Simulation summary

VSi₃ (Pm-3n) was studied in r2SCAN+rVV10, where its net magnetization equals 0.3 μB per atom.

CoMgSr₃O₆ (R-3c) (FM ordering) was studied in PBEsol, where its length of lattice vector a equals 9.479 Å, its c-axis length equals 10.69 Å, its density equals 5.294 g/cm^3 and its ⟨dNN⟩ equals 2.083 Å.

Ga3AsSb2 (P3m1) (on the lattice of In3AsSb2) was studied in LDA (remark: doubtful), where its density of electronic states g(E) within roughly 0.2 eV on either side of the Fermi level equals 0.083 states/eV per atom.

Within LDA, tungsten disulfide (P6₃/mmc) (ε_biax = +1.2% in the (0001) plane) is found to have a hole eff. mass (directional harmonic avg.) of 0.591 m₀. Experiment gives WS2 (single layer, P63/mmc) a hole mass of 0.4 m_e (monolayer, film, 110 K, ARPES).

Within PBEsol, PtIr (P4/mmm) is found to have a lowest zone-center optical phonon frequency (negative if imaginary) of 141.5 cm⁻¹.

Within PBEsol, BaB2ZrO6 (R-3) (-1% biaxial strain in the (0001) plane) is found to have a V/N of 13 Å³ per atom. As measured, unstrained BaB2ZrO6 (R3c) has a volume of 13.07 Å³/atom (diffraction).

potassium arsenide (P6₃/mmc) was studied in GW (G0W0@PBE), where its theoretical VBM–CBM gap equals 0.5 eV.

Within r²SCAN, ordered PtGe₀.₂₅Si₀.₇₅ (R3m) is found to have a density of electronic states g(E) within roughly 0.2 eV on either side of the Fermi level of 0.179 states/eV per atom.

titanium dioxide (P4₂/nmc) was studied in PBEsol+U, where its theoretical VBM–CBM gap equals 2.6 eV. Experimentally, TiO2 (phase not stated) has a band gap of 3.2 eV (bulk).

H12CuSnN2O6 (P-1) (-3% biaxial strain in the (100) plane) was studied in r2SCAN+D3(BJ), where its effective mass of electrons equals 3.27 m₀.

Within SevenNet-0 (machine-learned potential), GaPt₆Ni (P4/mmm) is found to have a formation enthalpy of -0.2 eV per atom.

ordered NbAs₀.₇₅P₀.₂₅ (C2) (ε_biax = +1.6% in the (010) plane) was studied in r²SCAN, where its length of lattice vector a equals 4.926 Å, its b equals 11.51 Å, its c-axis length equals 4.927 Å, its density equals 7.460 g/cm^3, its ⟨dNN⟩ equals 2.599 Å and its shortest Nb nearest-neighbour distance equals 2.566 Å.

Within PBEsol, NaRb₅Se₃ (P-62m) (remark: without LO-TO splitting) is found to have a highest optical phonon frequency at Γ of 235 cm⁻¹.

Mo₃TiS₈ (P-6m2) (ε_biax = -2% in the (0001) plane) was studied in PBE+D3(BJ), where its V/N equals 17 Å³ per atom.

NbWSi4 (Amm2) was studied in r²SCAN, where its theoretical VBM–CBM gap equals 0.0 eV.

BiSbS₃ (R3m) (+3% [1-100] uniaxial strain, lateral dimensions fixed) was studied in vdW-DF-cx, where its energy relative to the unstrained structure equals 6.740 meV per atom and its σ_uniaxial (tensile > 0) equals 2.790 GPa.

Ga₂Th (P6/mmm) (ε_biax = -0.75% in the (0001) plane) was studied in PBEsol, where its lowest zone-center optical phonon frequency (negative if imaginary) equals 36.73 cm⁻¹.

Sr2ZrRuO6 (I4/m) (+2.4% uniaxial strain along [001]) was studied in PBE, where its theoretical VBM–CBM gap equals 0.0 eV.

antifluorite magnesium germanide (Fm-3m) was studied in r²SCAN, where its theoretical minimum direct band gap equals 1.689 eV. As measured, it has a smallest direct gap of 1.64 eV (antifluorite, E0 transition at k = 0, tentative assignment, electroreflectance).

wüstite (iron(II) oxide) (ε_biax = +2% in the (001) plane) was studied in LDA (remark: doubtful), where its density of electronic states g(E) within roughly 0.2 eV on either side of the Fermi level equals 0.942 states/eV per atom and its spin polarization ratio near the Fermi energy equals -49.99 %.

Within PBE, Sn₂FeMn₅ (Amm2) (ε_biax = -2.4% in the (010) plane) is found to have a maximum distance from Fe to its first-shell neighbors of 2.940 Å and an out-of-plane strain ε⊥ for the (010) orientation of 2.195 %.

Within PBE, CuGaRbAs₂ (P-4m2) (remark: doubtful) is found to have a density of electronic states g(E) within roughly 0.2 eV on either side of the Fermi level of 0.233 states/eV per atom.

Within HSE06@PBE, TaNbO5 (Pmm2) (-3% uniaxial strain along [001], other dimensions held) is found to have a theoretical minimum direct band gap of 4.344 eV.

Nb2Se3Te (P3m1) was studied in PBE+D3(BJ), where its length of lattice vector a equals 3.472 Å, its c-axis length equals 12.46 Å, its density equals 7.023 g/cm^3, its ⟨dNN⟩ equals 2.625 Å, its shortest Nb nearest-neighbour distance equals 2.581 Å and its maximum distance from Nb to its first-shell neighbors equals 2.789 Å.

KCu4S3 (P4/mmm) was studied in PBEsol, where its density of electronic states g(E) within roughly 0.2 eV on either side of the Fermi level equals 0.430 states/eV per atom.

Within PBE, a sheet of ZrSn2S6 is found to have an E_vac − E_VBM of 6.7 eV.

Within Tersoff (force field), α-quartz SiO2 (P3221) (-1.2% uniaxial strain along [0001]) is found to have a V/N of 14 Å³ per atom. As measured, unstrained SiO2 (P3121) has a volume of 12.58 Å³/atom (diffraction).

Within LDA, GaMo₄Se₈ (F-43m) (ε_biax = +1.6% in the (001) plane) (remark: doubtful: the smearing may have much effect on the result) is found to have a largest local spin magnetic moment μ_spin of 0.000 μ_B.

Within WC, NbHfBa₂O₆ (P4/mmm) (P = 8 GPa) is found to have a density of electronic states g(E) within roughly 0.2 eV on either side of the Fermi level of 0.201 states/eV per atom.

Within PBE, dimanganese boride (I4/mcm) (in the Ni₂B lattice) is found to have a density of electronic states g(E) within roughly 0.2 eV on either side of the Fermi level of 1.003 states/eV per atom.

Sc₄CdTe₇ (P-3m1) (in the GeSc₄Te₇ lattice) was studied in PBE0, where its theoretical VBM–CBM gap equals 1.5 eV.

Within PET-OMAD-S (machine-learned potential), Co₂PF (R-3m) (P = 4 GPa) is found to have a V/N of 10 Å³ per atom.